We ran GW (G0W0@r²SCAN) on Hf2NiRuSb2 [I-42d, No. 122] and found that its calculated lowest direct bandgap is 1.03 eV, its calculated energy gap including spin-orbit interaction is 0.74 eV and its calculated min. direct gap (incl. SOC) is 1.03 eV.
We ran GW (G0W0@HSE06) on V2MoO8 [C2/m] and found that its calculated lowest direct bandgap is 1.66 eV, its Z_VBM is 0.71, its renormalisation factor Z at the conduction-band minimum is 0.78, its calculated energy gap including spin-orbit interaction is 0.73 eV and its calculated min. direct gap (incl. SOC) is 1.65 eV.
We ran GW (G0W0@r²SCAN) on Cu3VO4 [I-42m, No. 121] and found that its calculated lowest direct bandgap is 1.25 eV, its calculated energy gap including spin-orbit interaction is 1.10 eV and its calculated min. direct gap (incl. SOC) is 1.24 eV. As measured, it has an optical gap of 1.17 eV (roughly, at an unstated temperature, by diffuse reflectance, on a powder).
We ran GW (G0W0@r²SCAN) on Cu2GaAlSe4 [I-4, No. 82] and found that its calculated lowest direct bandgap is 1.86 eV, its calculated energy gap including spin-orbit interaction is 1.84 eV and its calculated min. direct gap (incl. SOC) is 1.84 eV. When CuAl0.5Ga0.5Se2 (alloy) is measured, the band gap is 2.21 eV (single crystal, 10 K, from A exciton series, wavelength-modulated reflectivity).
When Ag2GeTe2S [Cmc21, No. 36] is calculated with GW (G0W0@HSE06), the calculated lowest direct bandgap is 1.18 eV, the calculated energy gap including spin-orbit interaction is 0.96 eV and the calculated min. direct gap (incl. SOC) is 1.12 eV.
We ran DFT-HSE06 on MgCoMn3O8 [Cm] and found that its calculated lowest direct bandgap is 1.91 eV.
When AgTeO2(NO3) [Pbcn, No. 60] is calculated with GW (G0W0@r²SCAN), the calculated lowest direct bandgap is 4.47 eV, the calculated energy gap including spin-orbit interaction is 4.39 eV and the calculated min. direct gap (incl. SOC) is 4.39 eV.
When CaLa2S4 [I-42d, No. 122] is calculated with GW (G0W0@r²SCAN), the calculated lowest direct bandgap is 3.52 eV, the calculated energy gap including spin-orbit interaction is 3.47 eV and the calculated min. direct gap (incl. SOC) is 3.47 eV. In the lab, CaLa2S4 (Th3P4 type, I-43d) shows a band gap of 2.7 eV (powder).
When Ba3LaRh2O9 [P-3m1] is calculated with DFT-HSE06, the calculated lowest direct bandgap is 0.63 eV.
When chalcopyrite AgGaS2 [I-42d, No. 122] (single point on the r2SCAN geometry) is calculated with G0W0@HSE06, the calculated lowest direct bandgap is 2.85 eV. Experimentally, AgGaS2 (I-42d) has a band gap of 2.7 eV (300 K, thermal gap).
When α-VO(SO4) is calculated with GW (G0W0@r²SCAN), the calculated lowest direct bandgap is 3.77 eV and the separation of the spin-resolved conduction band edges Ec↑ and Ec↓ is 0.54 eV.
We ran GW (G0W0@r²SCAN) on SrLaCuSeS2 [Cmcm, No. 63] and found that its calculated lowest direct bandgap is 2.69 eV, its calculated energy gap including spin-orbit interaction is 2.59 eV and its calculated min. direct gap (incl. SOC) is 2.68 eV.
When PbCu2O2 [C2/c, No. 15] (single point on the r2SCAN geometry) is calculated with G0W0@HSE06, the calculated lowest direct bandgap is 2.05 eV. As measured, it has a band gap of 1.7 eV (powder, optical measurement).
We ran DFT-HSE06 on K8I3Br4 [C2/m, No. 12] and found that its calculated lowest direct bandgap is 0.86 eV and its calculated energy gap including spin-orbit interaction is 0.56 eV.
When SrCuScTe3 [Cmcm, No. 63] is calculated with GW (G0W0@r²SCAN), the calculated lowest direct bandgap is 1.51 eV, the calculated energy gap including spin-orbit interaction is 1.04 eV and the calculated min. direct gap (incl. SOC) is 1.31 eV.
When Cu2CdGeSe3S [Cm] is calculated with GW (G0W0@r²SCAN), the calculated lowest direct bandgap is 0.86 eV, the calculated energy gap including spin-orbit interaction is 0.84 eV and the calculated min. direct gap (incl. SOC) is 0.84 eV.
We ran GW (G0W0@HSE06) on Ag2BeSnSe4 [I-42m, No. 121] and found that its calculated lowest direct bandgap is 1.21 eV, its calculated energy gap including spin-orbit interaction is 1.15 eV and its calculated min. direct gap (incl. SOC) is 1.15 eV.
We ran GW (G0W0@r²SCAN) on AgC12N2H8Cl [C2, No. 5] and found that its calculated lowest direct bandgap is 3.81 eV, its calculated energy gap including spin-orbit interaction is 3.74 eV and its calculated min. direct gap (incl. SOC) is 3.79 eV.
When CuTaS3 [Pnma, No. 62] is calculated with GW (G0W0@r²SCAN), the calculated lowest direct bandgap is 1.19 eV, the renormalisation factor Z at the conduction-band minimum is 0.73, the calculated energy gap including spin-orbit interaction is 1.17 eV and the calculated min. direct gap (incl. SOC) is 1.19 eV. When CuTaS3 (Pnma) is measured, the optical gap is 1.0 eV (roughly, at an unstated temperature, by diffuse reflectance, on a powder) and the band gap is 1.24 eV (photoluminescence).
We ran GW (G0W0@r²SCAN) on AgCu2PSe4 [I-42m, No. 121] and found that its calculated lowest direct bandgap is 1.15 eV, its calculated energy gap including spin-orbit interaction is 1.12 eV and its calculated min. direct gap (incl. SOC) is 1.12 eV.
When ZnNiPt2O6 [Cmmm, No. 65] is calculated with GW (G0W0@r²SCAN), the calculated lowest direct bandgap is 1.52 eV, the Z_VBM is 0.64, the renormalisation factor Z at the conduction-band minimum is 0.71, the calculated energy gap including spin-orbit interaction is 1.51 eV and the calculated min. direct gap (incl. SOC) is 1.51 eV.
When stannite Cu2HgGeS4 [I-42m, No. 121] is calculated with GW (G0W0@r²SCAN), the calculated lowest direct bandgap is 0.87 eV, the calculated energy gap including spin-orbit interaction is 0.84 eV and the calculated min. direct gap (incl. SOC) is 0.84 eV. Experiment gives Cu2HgGeS4 (high-temperature orthorhombic, Pmn21) a band gap of 1.6 eV.
We ran DFT-HSE06 on K6FeF12 [R-3] and found that its calculated lowest direct bandgap is 2.34 eV.
We ran GW (G0W0@r²SCAN) on Ag3Cu3P2S8 [P1] and found that its calculated lowest direct bandgap is 2.44 eV, its calculated energy gap including spin-orbit interaction is 2.35 eV and its calculated min. direct gap (incl. SOC) is 2.43 eV. In experiments on Ag1.5Cu1.5PS4 (alloy, Pmn21), the band gap is 2.37 eV (diffuse reflectance).
We ran GW (G0W0@HSE06) on AgAsS [Pnma] and found that its calculated lowest direct bandgap is 1.10 eV, its calculated energy gap including spin-orbit interaction is 0.96 eV and its calculated min. direct gap (incl. SOC) is 1.09 eV.
When Sr2CeO4 [Pbam] is calculated with GW (G0W0@r²SCAN), the calculated lowest direct bandgap is 4.54 eV, the calculated energy gap including spin-orbit interaction is 4.35 eV and the calculated min. direct gap (incl. SOC) is 4.37 eV.
When Ag4CdGe2S7 [Cc, No. 9] is calculated with GW (G0W0@r²SCAN), the calculated lowest direct bandgap is 2.19 eV, the calculated energy gap including spin-orbit interaction is 2.14 eV and the calculated min. direct gap (incl. SOC) is 2.17 eV.
When CaBiF6 [C2/m, No. 12] is calculated with DFT-HSE06, the calculated lowest direct bandgap is 1.62 eV and the calculated energy gap including spin-orbit interaction is 1.39 eV.
When Na2CdPaS4 [P2/m, No. 10] is calculated with DFT-r2SCAN, the calculated lowest direct bandgap is 0.73 eV.
When CsHg(CO3)2 [C2/c, No. 15] is calculated with DFT-HSE06, the calculated lowest direct bandgap is 0.48 eV and the calculated energy gap including spin-orbit interaction is 0.49 eV.
We ran HSEsol on delafossite CuFeO2 [R-3m, No. 166] and found that its calculated lowest direct bandgap is 1.79 eV.
We ran GW (G0W0@HSE06) on Ag2HgGeSe3S [Cm, No. 8] and found that its calculated lowest direct bandgap is 1.18 eV, its calculated energy gap including spin-orbit interaction is 1.17 eV and its calculated min. direct gap (incl. SOC) is 1.17 eV.